Computed values

Li2Zn(CO3)2 (space group R-3) by DFT (r2SCAN) -> magnetization M 0.0 μB/atom
hexagonal BaBeO4Si (space group #173) by G₀W₀@r²SCAN, before the exciton -> computed G0W0 band gap without excitonic effects 7.56 eV
monoclinic BLiNa2O3 (space group #11) by DFT (r2SCAN) -> E_f -2.2 eV/atom
tetragonal BaF9LiMgPb2 (space group #107) by hybrid DFT (HSE06) -> magnetization M 0.0 μB/atom
TaC (space group P63/mmc) by DFT (PBE) -> atomic volume 12 Å3/atom [experimental value: TaC (Fm-3m): volume 11.04 Å³/atom (diffraction)]
LaRu2 (space group P63/mmc) by DFT (PBEsol) -> magnetization M 0.0 μB/atom
orthorhombic CFe2SiU (space group #63), no spin by DFT (r2SCAN) -> E_f -0.2 eV/atom
AcVO4 (space group I41/amd) by DFT (r2SCAN) -> mass per unit volume 5.79 g/cm3, E_coh 6.54 eV/atom
BC8 Si by LAK -> mass per unit volume 2.50 g/cm3, energy relative to the most stable decomposition products 266 meV/atom, electronic DOS g(EF) 0.00 per eV per atom [experimental value: density 2.559 g/cm³ (Si-III (gamma), cubic, metastable, after pressure release)]
double perovskite La2MgO6Rh by DFT (r2SCAN) -> atomic volume 12 Å3/atom [experimental value: volume 12.37 Å³/atom (diffraction)]
orthorhombic MgSc2Si2Zn (space group #71) by DFT (r2SCAN) -> computed band-gap energy 0.0 eV
hexagonal Be12Te3Ti4Zr5 (space group #189) by DFT (r2SCAN) -> magnetization M 0.0 μB/atom
hexagonal Au3SnTh6 (space group #186) by DFT (r2SCAN) -> E_f -0.4 eV/atom
C2/c FeO3Si clinopyroxene by r²SCAN+U -> mass per unit volume 4.07 g/cm3 [experimental value: FeO3Si (orthoferrosilite (enstatite type), Pbca): density 3.998 g/cm³ (298 K, X-ray diffraction)]
tetragonal Be7P2Se4 (space group #115) by diffusion Monte Carlo on cohesion (with LDA's fixed nodes, against r²SCAN) -> change in cohesive energy on going from DFT to diffusion QMC -0.20 eV/atom
monoclinic Ba2CuO8V2 (space group #12) by r²SCAN+U -> E_f -2.6 eV/atom